With PET-OMat-S (machine-learned potential), we obtain for cobalt(II) selenide in #194 (-2.4% [0001] uniaxial strain) (remark: without LO-TO splitting) a highest phonon wavenumber at q = 0 (without LO–TO splitting) of 253 1/cm.
Calculations on wurtzite lithium chloride with PET-OMat-S (machine-learned potential) (remark: without LO-TO splitting) yield a highest phonon wavenumber at q = 0 (without LO–TO splitting) of 369 1/cm. Experiment gives LiCl (Fm-3m) a highest zone-centre phonon of 201 cm⁻¹ (film, far-infrared transmission).
Calculations on AuNi2 in #71 with DFT-PBEsol (remark: without LO-TO splitting) yield a highest phonon wavenumber at q = 0 (without LO–TO splitting) of 234 1/cm.
Calculations on CsCl-type LiAg with vdW-DF-C09 (remark: without LO-TO splitting) yield a highest phonon wavenumber at q = 0 (without LO–TO splitting) of 349 1/cm.
Calculations on Zr2TiS6 in P-3m1 with MACE-MPA-0 (machine-learned potential) (remark: without LO-TO splitting) yield a highest phonon wavenumber at q = 0 (without LO–TO splitting) of 314 1/cm.
Calculations on silver carbonate in #11 (under biaxial strain of +4.5% in the (100) plane) with PET-OMAD-S+D3(BJ) (machine-learned potential) (remark: without LO-TO splitting) yield a highest phonon wavenumber at q = 0 (without LO–TO splitting) of 1470 1/cm.
With DFT-PBEsol, we obtain for TlTaO3 in #57 (remark: without LO-TO splitting) a highest phonon wavenumber at q = 0 (without LO–TO splitting) of 929 1/cm.
Calculations on CoCuAl2 in #123 (external pressure of 8 GPa) with EAM (force field) (remark: without LO-TO splitting) yield a highest phonon wavenumber at q = 0 (without LO–TO splitting) of 327 1/cm.
Calculations on ordered GaTe0.5Se0.5 in #164 (+1.5% [1-100] uniaxial strain) with MACE-MPA-0+D3(BJ) (machine-learned potential) (remark: without LO-TO splitting) yield a highest phonon wavenumber at q = 0 (without LO–TO splitting) of 269 1/cm.
With DFT-PBEsol, we obtain for wurtzite GaN in P63mc (-1.5% uniaxial strain along [0001], other dimensions held) (remark: without LO-TO splitting) a highest phonon wavenumber at q = 0 (without LO–TO splitting) of 698 1/cm. Measurements on unstrained GaN (P63mc) find a highest zone-centre phonon of 692 cm⁻¹ (300 K, inelastic x-ray scattering).
Calculations on ordered Ga0.25In0.75N in #215 with DFT-PBE (remark: without LO-TO splitting) yield a highest phonon wavenumber at q = 0 (without LO–TO splitting) of 563 1/cm.
With DFT-PBEsol, we obtain for WTiO4 in #65 (remark: without LO-TO splitting) a highest phonon wavenumber at q = 0 (without LO–TO splitting) of 691 1/cm.
Calculations on CuPt-ordered Ga0.5Al0.5As (-1.5% [0001] uniaxial strain) with SevenNet-l3i5 (machine-learned potential) (remark: without LO-TO splitting) yield a highest phonon wavenumber at q = 0 (without LO–TO splitting) of 338 1/cm.
Calculations on Sb2TiAlO6 in #25 with PET-OMat-S (machine-learned potential) (remark: without LO-TO splitting) yield a highest phonon wavenumber at q = 0 (without LO–TO splitting) of 708 1/cm.
Calculations on PbZnSe2 in #166 with DFT (LDA) (remark: without LO-TO splitting) yield a highest phonon wavenumber at q = 0 (without LO–TO splitting) of 166 1/cm.
Calculations on Ag2HgSi in #216 with PET-MAD-S 1.6 (machine-learned potential) (remark: without LO-TO splitting) yield a highest phonon wavenumber at q = 0 (without LO–TO splitting) of 103 1/cm.
Calculations on Ti5SnN6 in C2/m with PET-MAD-S 1.6 (machine-learned potential) (remark: without LO-TO splitting) yield a highest phonon wavenumber at q = 0 (without LO–TO splitting) of 673 1/cm.
With CHGNet 0.3.0 (machine-learned potential), we obtain for Heusler LiAg2In (remark: without LO-TO splitting) a highest phonon wavenumber at q = 0 (without LO–TO splitting) of 192 1/cm.
Calculations on GaAlBN3 in P3m1 with PET-MAD-S 1.6 (machine-learned potential) (remark: without LO-TO splitting) yield a highest phonon wavenumber at q = 0 (without LO–TO splitting) of 1112 1/cm.
Calculations on CHf2O6 in #5 with MACE-MPA-0+D3(BJ) (machine-learned potential) (remark: without LO-TO splitting) yield a highest phonon wavenumber at q = 0 (without LO–TO splitting) of 960 1/cm.
Calculations on Pt2ZnAg in #123 with DFT-PBE (remark: without LO-TO splitting) yield a highest phonon wavenumber at q = 0 (without LO–TO splitting) of 195 1/cm.
Calculations on Li2Sc2SiGe3O12 in #1 with MACE-MPA-0 (machine-learned potential) (remark: without LO-TO splitting) yield a highest phonon wavenumber at q = 0 (without LO–TO splitting) of 929 1/cm.
With SevenNet-l3i5+D3(BJ) (machine-learned potential), we obtain for PbSnO2 in P4mm (+2% uniaxial strain along [001]) (remark: without LO-TO splitting) a highest phonon wavenumber at q = 0 (without LO–TO splitting) of 426 1/cm.
Calculations on TaNb6C7 in R-3m with PET-MAD-S 1.6 (machine-learned potential) (remark: without LO-TO splitting) yield a highest phonon wavenumber at q = 0 (without LO–TO splitting) of 581 1/cm.